Computed values

AlAs (aluminum arsenide) in P4_2/mnm
functional: PET-OMat-S (machine-learned potential)
volume: 24.7 A^3/atom
measured: AlAs (F-43m): volume = 22.67 Å³/atom (diffraction)

ordered SnS0.8Te0.2 in C2/m
functional: r2SCAN meta-GGA
mass density: 5.386 g cm⁻³
average nearest-neighbor distance: 2.802 Å
unit-cell parameter a: 13.82 Å
b lattice parameter: 4.184 Å
length of lattice vector c: 10.37 Å
β angle of the conventional unit cell: 119.1 deg

hexagonal chromium disilicide, -3% biaxial strain in the (0001) plane
functional: GGA-PBEsol
remark: without LO-TO splitting
highest-frequency Γ mode without LO–TO splitting: 512 1/cm
measured: CrSi2 (P6222): highest zone-centre phonon = 456 cm⁻¹ (the highest Raman-active mode, at 295 K, by Raman spectroscopy, on a single crystal)

BiY4AsO4 in Cmmm
functional: r2SCAN meta-GGA
average DOS within approximately ±0.4 eV of the Fermi level: 0.137 states/eV per atom
highest zone-center phonon frequency of the computed cell: 623.0 1/cm

Cu3PSe4 (copper selenophosphate) in P-43m, -0.5% biaxial strain in the (001) plane
functional: r2SCAN meta-GGA
mass density: 5.461 g cm⁻³
average nearest-neighbor distance: 2.344 Å
shortest Cu–X distance (X in the first shell): 2.381 Å
maximum distance from Cu to its first-shell neighbors: 2.384 Å
strain component in the direction normal to (001): 0.638 %

CoZn3N in P4/mmm, -1% uniaxial strain along [001]
functional: SCAN+rVV10
average DOS within approximately ±0.2 eV of the Fermi level: 0.250 states/eV per atom
spin polarization around the Fermi energy: -10.75 %
highest spin moment of any atom: 0.822 μB
ΔE vs. the undeformed cell: 1.174 meV atom⁻¹
uniaxial stress (tension positive): -2.812 GPa

Na2LiCe3S6 in C2/m
functional: r2SCAN meta-GGA
formation energy from the elements: -2.09 eV/atom

Pb4CdSSe4 in I-4m2, on the lattice of CdHg4SSe4
functional: PET-OMAD-S (machine-learned potential)
remark: without LO-TO splitting
highest-frequency Γ mode without LO–TO splitting: 286 1/cm

CdCu2GeSe3Te in Cm, +0.5% uniaxial strain along [010]
functional: DFT-LDA
volume: 23.5 A^3/atom

CdKSbCl6 in P312, -3% biaxial strain in the (0001) plane
functional: r2SCAN meta-GGA
strain component in the direction normal to (0001): 5.185 %

In4Sr3O9 in R3
functional: GGA-PBEsol
calculated smallest direct gap: 1.764 eV

spinel cadmium indate, +1.2% biaxial strain in the (111) plane
functional: HSE06 hybrid DFT
minimum optical phonon frequency ω_min at the Γ point (imaginary modes negative): 89.33 1/cm

Mo4W3Ta in Pmmm, -1.5% biaxial strain in the (100) plane
functional: EAM (force field)
remark: without LO-TO splitting
highest-frequency Γ mode without LO–TO splitting: 271 1/cm

PbTi2 in Cmcm
functional: MS-PBEl
volume: 19.1 A^3/atom

FeIrRhGe in F-43m
functional: r2SCAN meta-GGA
remark: doubtful
volume: 13.7 A^3/atom

B2 PdAl in Pm-3m
functional: vdW-DF3-opt2
average DOS within approximately ±0.4 eV of the Fermi level: 0.319 states/eV per atom

rhombohedral antimony telluride in R-3m
functional: DFT-LDA
volume: 31.4 A^3/atom
measured: volume = 31.97 Å³/atom (302 K, diffraction)

SrAl2S4 in I422
functional: r2SCAN meta-GGA
unit-cell parameter a: 7.497 Å
length of lattice vector c: 5.887 Å
mass density: 2.708 g cm⁻³
average nearest-neighbor distance: 2.388 Å

IrV in Pm-3m
functional: MS1
volume: 14.0 A^3/atom
measured: IrV (P4/mmm): volume = 14.00 Å³/atom (diffraction)

ordered MgSe0.5Te0.5 in P3m1, +2.25% shear strain between [0001] and [1-100]
functional: GGA-PBEsol
minimum optical phonon frequency ω_min at the Γ point (imaginary modes negative): 45.10 1/cm
directionally averaged lattice thermal conductivity κL at 300 K: 7.823 W m⁻¹ K⁻¹
lattice thermal conductivity perpendicular to the c axis at 300 K: 8.369 W m⁻¹ K⁻¹
c-axis κ_lat at 300 K: 6.730 W m⁻¹ K⁻¹
average lattice thermal conductivity of the isotopically pure crystal at 300 K: 8.143 W m⁻¹ K⁻¹

ZnMg3Si4As8 in P1
functional: GGA-PBEsol
K0: 65 GPa

AuNi4 in R-3m, at 4 GPa
functional: r2SCAN meta-GGA
unit-cell parameter a: 2.604 Å
length of lattice vector c: 30.71 Å
mass density: 11.93 g cm⁻³
average nearest-neighbor distance: 2.456 Å
shortest Ni–X distance (X in the first shell): 2.419 Å
maximum distance from Ni to its first-shell neighbors: 2.719 Å

TiMo2Ru in Immm
functional: HSE12s
average DOS within approximately ±0.2 eV of the Fermi level: 0.488 states/eV per atom
average Fermi velocity: 6.832 10⁵ m/s

Mn4SSeTe2 in R3m, on the lattice of Zn4SSeTe2
functional: HSE06 hybrid DFT
net magnetization: 2.50 μ_B/atom

MoTiS4 in R3m, -1.6% uniaxial strain along [1-100]
functional: rVV10
volume: 18.8 A^3/atom

InAgAuPd in I-4m2, -3.6% biaxial strain in the (100) plane, other dimensions held
functional: HSE06 hybrid DFT
minimum optical phonon frequency ω_min at the Γ point (imaginary modes negative): 109.7 1/cm

VCu2LiSeS3 in Cm
functional: HSE06 hybrid DFT
highest zone-center phonon frequency of the computed cell: 485.5 1/cm
alloy formation enthalpy from the P-42m parent compounds LiCu2VSe4 and LiCu2VS4: -1.480 meV atom⁻¹

Sb4S5 in P2_1, at 2 GPa
functional: HSE06+D3(BJ)
calculated smallest direct gap: 1.858 eV

pretulite (scandium phosphate)
functional: HSE06 hybrid DFT
calculated VBM–CBM gap: 6.62 eV
measured: optical gap = 7.5 eV (powder, exciton peak in VUV luminescence excitation spectrum)

AuNaRb2O in P4/mmm
functional: SevenNet-l3i5+D3(BJ) (machine-learned potential)
K0: 20 GPa

RbLaF4 in P4/mmm
functional: GGA-PBEsol
ε(0): 8.1

Cu4Ca4SbAs3 in I4mm
functional: r2SCAN meta-GGA
volume: 20.3 A^3/atom